Ta2ZrMoC2 (P3m1), on the lattice of Ta2VMoC2 by r²SCAN -> calculated band gap 0.00 eV
ZrWSe2S2 (P3m1, no. 156) by r2SCAN+rVV10 -> calculated band gap 0.00 eV
Cd2HgS2Se (P3m1), at 1.5 GPa by WC (remark: doubtful: the gap is so narrow that the bands may be crossed or inverted) -> calculated band gap 0.08 eV
GaAlO3 (R3) by GGA-PBE -> calculated band gap 3.62 eV [experiment: GaAlO3 (alloy, R-3c): band gap = 6.45 eV (film, XPS energy-loss onset)]
cubic titanium disulphide, at 6 gigapascals by GFN1-xTB (tight binding) (remark: doubtful: so small a gap may close between the k-points) -> calculated band gap 0.02 eV [experiment: TiS2 (1T, P-3m1) at ambient pressure: band gap = 0.17 eV]
TlLi3Se2 (Cmme) by GGA-PBE (remark: doubtful: the gap is so narrow that the bands may be crossed or inverted) -> calculated band gap 0.13 eV
phenacite-type trigermanium tetranitride, biaxial ε∥ = +1%, (0001) plane by GGA-PBEsol -> calculated band gap 1.46 eV
Sr2HfSnO6 (C2/m) by r²SCAN -> calculated band gap 4.93 eV
GeBi2SeTe3, nanosheet by revPBE -> calculated band gap 0.68 eV
FePtPdNi (Pmmm, no. 47), biaxial ε∥ = +0.75%, (010) plane by LAK -> calculated band gap 0.00 eV
tetragonal germanium oxide, at 3 gigapascals by DFT-LDA -> calculated band gap 1.65 eV [experiment: GeO2 (rutile, P42/mnm) at ambient pressure: band gap = 4.68 eV (10 K, optical absorption)]
NiAgCuAl (F-43m, no. 216) by DFT-LDA -> calculated band gap 0.00 eV
In3AlO6 (R3) by GGA-PBE -> calculated band gap 1.56 eV
TiZrS4 (P3m1, no. 156), +1.5% strain applied along the [11-20] axis by HSE -> calculated band gap 0.98 eV
SnSi3O8 (P3, no. 143) by GGA-PBE -> calculated band gap 3.47 eV
CdPbSSe (R3m), -0.8% biaxial strain in the (0001) plane by HSE -> calculated band gap 0.99 eV